the vanadium nitride VN (No. 186) (constrained to the AlN lattice) was studied in PET-MAD-S 1.6 (machine-learned potential) (remark: without LO-TO splitting), where its highest zone-center phonon frequency equals 569 cm⁻¹.

Within GGA-PBEsol, low cristobalite (SiO2) (+1.5% [110]/[001] shear strain) (remark: without LO-TO splitting) is found to have a highest zone-center phonon frequency of 1177 cm⁻¹. When unstrained SiO2 (P41212) is measured, the highest zone-centre phonon is 1196 cm⁻¹ (powder, infrared spectroscopy).

the copper vanadium selenide Cu3VSe4 (No. 215) was studied in GGA-PBEsol (remark: without LO-TO splitting), where its highest zone-center phonon frequency equals 346 cm⁻¹. Experiment gives Cu3VSe4 (P-43m) a highest zone-centre phonon of 343.3 cm⁻¹ (nanostructure, Raman).

RbPb2PBr2 (P-6m2) (+1% biaxial strain in the (0001) plane) was studied in RPBE (remark: without LO-TO splitting), where its highest zone-center phonon frequency equals 188 cm⁻¹.

Within DFT-LDA, a freestanding sheet of GeSb2S2Te2 (ε_biax = +1.6% in plane) (remark: without LO-TO splitting) is found to have a highest zone-center phonon frequency of 239 cm⁻¹.

InGaSb2 (P3m1) was studied in DFT-LDA (remark: without LO-TO splitting), where its highest zone-center phonon frequency equals 211 cm⁻¹.

Al4SbPAs2 (No. 6) (+1.5% [001] uniaxial strain) was studied in GGA-PBE (remark: without LO-TO splitting), where its highest zone-center phonon frequency equals 386 cm⁻¹.

CdZnSeTe (R3m) was studied in GGA-PBE (remark: without LO-TO splitting), where its highest zone-center phonon frequency equals 195 cm⁻¹.

Al3GaO6 (Cm) (-4.5% biaxial strain in the (010) plane, other dimensions held) was studied in r²SCAN (remark: without LO-TO splitting), where its highest zone-center phonon frequency equals 927 cm⁻¹.

Within GGA-PBEsol, MgGeNP (No. 156) (-1% [11-20] uniaxial strain) (remark: without LO-TO splitting) is found to have a highest zone-center phonon frequency of 704 cm⁻¹.

the iron selenide FeSe (No. 129) (+3% [110] uniaxial strain) was studied in rev-vdW-DF2 (remark: doubtful; without LO-TO splitting), where its highest zone-center phonon frequency equals 335 cm⁻¹.

the niobium tungsten titanium nitride NbW3TiN5 (No. 156) was studied in MACE-MPA-0 (machine-learned potential) (remark: without LO-TO splitting), where its highest zone-center phonon frequency equals 576 cm⁻¹.

Within r²SCAN, B20 RhSi (No. 198) (remark: without LO-TO splitting) is found to have a highest zone-center phonon frequency of 359 cm⁻¹.

Within PET-MAD-S 1.6 (machine-learned potential), the tantalum niobium carbide Ta5NbC6 (No. 164) (remark: without LO-TO splitting) is found to have a highest zone-center phonon frequency of 624 cm⁻¹.

Within SevenNet-l3i5 (machine-learned potential), the hafnium tantalum carbide HfTaC2 (No. 123) (remark: without LO-TO splitting) is found to have a highest zone-center phonon frequency of 553 cm⁻¹.

the magnesium tin nitride MgSnN2 (No. 160) was studied in GGA-PBEsol (remark: without LO-TO splitting), where its highest zone-center phonon frequency equals 663 cm⁻¹.

Within PBE+D3(BJ), Al2PSb (P-4m2) (+3.6% shear strain between [110] and [001]) (remark: without LO-TO splitting) is found to have a highest zone-center phonon frequency of 395 cm⁻¹.

Within PET-OMAD-S+D3(BJ) (machine-learned potential), ε-InSe ((0001) in-plane biaxial strain of -1.5%) (remark: without LO-TO splitting) is found to have a highest zone-center phonon frequency of 236 cm⁻¹. As measured, unstrained InSe (P-6m2) has a highest zone-centre phonon of 226 cm⁻¹ (Raman scattering).

Within GGA-PBE, wurtzite AlN (P63mc) (at 12 GPa) (remark: without LO-TO splitting) is found to have a highest zone-center phonon frequency of 753 cm⁻¹. In the lab, AlN (F-43m) shows a highest zone-centre phonon of 646 cm⁻¹ (film, infrared spectroscopic ellipsometry).

SrLaGaO4 (I4mm) (+2% uniaxial strain along [110]) was studied in GGA-PBEsol (remark: without LO-TO splitting), where its highest zone-center phonon frequency equals 631 cm⁻¹. As measured, unstrained SrLaGaO4 (alloy, I4/mmm) has a highest zone-centre phonon of 663.2 cm⁻¹ (300 K, infrared reflectance fit).

Th2BiO2I (No. 99) was studied in GGA-PBEsol (remark: without LO-TO splitting), where its highest zone-center phonon frequency equals 385 cm⁻¹.

Within CHGNet 0.3.0+D3(BJ) (machine-learned potential), a freestanding sheet of HfSeO (remark: without LO-TO splitting) is found to have a highest zone-center phonon frequency of 372 cm⁻¹.

intermetallic NbRu2Co (No. 123) was studied in GGA-PBE (remark: without LO-TO splitting), where its highest zone-center phonon frequency equals 214 cm⁻¹.

intermetallic AgAu3Cu2Sn2 (No. 6) was studied in PET-MAD-S 1.6 (machine-learned potential) (remark: without LO-TO splitting), where its highest zone-center phonon frequency equals 199 cm⁻¹.